{"formula": "AlB2As3", "sg": "No. 119", "case": "at p = 10 GPa", "xc": "MVS", "theoretical smallest direct gap [eV]": 1.132}
{"formula": "delafossite InAgO2", "case": "+1.6% equibiaxial strain in (11-20)", "xc": "HSE06", "theoretical smallest direct gap [eV]": 2.405, "experiment": "unstrained InAgO2 (3-layer polytype, R-3m): smallest direct gap = 3.0 eV (powder, diffuse reflectance)"}